DFT results

Q: What does DFT-r2SCAN give for a (121) slab of Cu2GaBS4 (I-4) (remark: may be polar)?
A: The E_surf is 0.7 J/m².

Task: estimate the DFT-r2SCAN result for YCo4B (P6/mmm) (remark: the magnetic order is undecided).
Answer: largest atomic magnetic moment 1.92 Bohr magnetons, spontaneous magnetization 0.71 T and absolute value of the spin polarization at EF 24 %
In experiments on it, the ordered moment is 1.6 μB (for Co, the larger of two different cobalt moments) and the saturation moment per atom is 0.443 μB.

Q: What does r²SCAN+rVV10 give for a (101) slab of K2SnSe3 (P-1)?
A: The IP is 5.1 eV.

Task: estimate the DFT-r2SCAN result for a (331) slab of Mg3Ni2Ga (Fd-3m) (non-spin-polarized).
Answer: E_surf 1.4 J/m²

Q: What does r²SCAN+rVV10 give for a (01-14) slab of GaGeSb (P-3m1)?
A: The work function φ is 4.5 eV.

Task: estimate the DFT-r2SCAN result for NaIrGe (P4/nmm).
Answer: calculated density 8.17 g/cm3, formation energy ΔEcp relative to the most competing phases -81 meV/atom, E_coh per atom 4.45 eV per atom and density of states at the Fermi energy 0.15 per eV per atom

Task: estimate the r²SCAN+rVV10 result for L12 NbZn3 (face: (1 0 0), rich: Zn).
Answer: γ_(100) (most stable termination, Zn-rich limit) 1.43 J/m² and work function of the energetically preferred (100) termination in the zinc-rich limit 4.17 eV

Task: estimate the DFT-r2SCAN result for tetragonal BaWO4.
Answer: volume 17 A^3/atom

Task: estimate the r²SCAN+rVV10 result for a (110) slab of Ag2MgSiTe4 (I-4).
Answer: E_surf 0.5 J/m²

Task: estimate the DFT-PBEsol result for Sr2Rh3Zn (R-3m).
Answer: ΔEf -0.3 eV per atom

Q: What does r²SCAN+rVV10 give for HfZr2N2 (P-3m1)?
A: The volume is 14 A^3/atom.

Task: estimate the DFT-r2SCAN result for a (10-11) slab of La3CuSnS7 (P6_3) (remark: may be polar).
Answer: E_surf 0.7 J/m²

Task: estimate the r²SCAN+U result for a neutral O vacancy in AgFeV2O7 (P-1) (O-rich).
Answer: ΔEf 2.9 eV

Task: estimate the DFT-r2SCAN result for a neutral Pt vacancy in Sc4CoPt3 (Pmmm).
Answer: change in net magnetic moment per vacancy 0.00 Bohr magnetons

Q: What does r²SCAN+rVV10 give for the (10-17) surface of AgSnTe2 (R-3m)?
A: The work function φ is 4.7 eV.

Task: estimate the DFT-r2SCAN result for FeCo2 (P-3m1).
Answer: G 116 GPa and Young's modulus of elasticity 293 GPa

Q: What does r²SCAN with spin-orbit coupling give for Na2HfSe3 (C2/m)?
A: The r²SCAN band gap including spin–orbit coupling is 1.81 eV.

Task: estimate the DFT-r2SCAN result for CsKSnS3 (C2/m).
Answer: calculated lowest direct bandgap 2.81 eV

Task: estimate the DFT-r2SCAN result for a (001) slab of orthorhombic NdGaO3.
Answer: E_surf 1.5 J/m²

Task: estimate the r²SCAN, against HSE06's band edges result for a Co atom occupying an In lattice site (CoIn) in stannite CuZn2InS4.
Answer: energy of the defect's acceptor level (E_VBM = 0) 0.74 eV, deepest defect level measured from the nearest band edge 0.74 eV, peak emission energy Eem of the defect 1.18 eV and classical barrier for nonradiative carrier capture 2.69 eV

Q: What does DFT-r2SCAN give for NdMnSi (P4/nmm)?
A: The ΔEf is -0.6 eV per atom.

Task: estimate the DFT-r2SCAN result for NiZnGa (P4_2/mmc).
Answer: total magnetic moment per atom 0.0 μB per atom

Task: estimate the r²SCAN+rVV10 result for Ca5Tl2Bi6 (Pbam).
Answer: total magnetic moment per atom 0.0 μB per atom

Q: What does DFT-r2SCAN give for a Ni interstitial (Ni_i) in Fe7Ni3 (C2/m)?
A: The volume occupied by a single inserted Ni atom is 17.5 Å^3 and the Ni-induced change in net cell magnetic moment (one atom added) is 0.52 Bohr magnetons.

Q: What does r²SCAN+rVV10 give for RbCOF3 (P21/c)?
A: The self-trapped hole (STH) level above Ev is 3.85 eV, the EST (hole) is 1.88 eV and the hole hopping activation energy Ea is 0.707 eV.

Task: estimate the DFT-PBEsol result for a (11-20) slab of Hf5NiSn3 (P6_3/mcm) (non-spin-polarized).
Answer: work function φ 4.2 eV

Q: What does DFT-r2SCAN give for the (10-12) surface of AcPdSi (P63/mmc)?
A: The work function φ is 3.5 eV.

Q: What does DFT-r2SCAN give for Y7Zr8TaN16 (P-1)?
A: The ΔEf is -1.9 eV per atom.

Q: What does DFT-HSE06 give for Ca23Hf4TaO32 (Cmmm)?
A: The calculated band gap is 1.8 eV.

Task: estimate the DFT-HSE06 result for FeSi-type RuSi (P213).
Answer: calculated lowest direct bandgap 0.83 eV, calculated density 8.35 g/cm3 and formation energy ΔEcp relative to the most competing phases -105 meV/atom
Experimentally, RuSi (P213) has a band gap of 0.31 eV (activated resistivity) and a density of 8.25 g/cm³ (FeSi type).

Q: What does r²SCAN+D4 give for zinc-blende AlAs?
A: The total magnetic moment per atom is 0.0 μB per atom.

Task: estimate the DFT-r2SCAN result for a (01-12) slab of BaSrLa8Si6O26 (P3).
Answer: E_surf 1.1 J/m²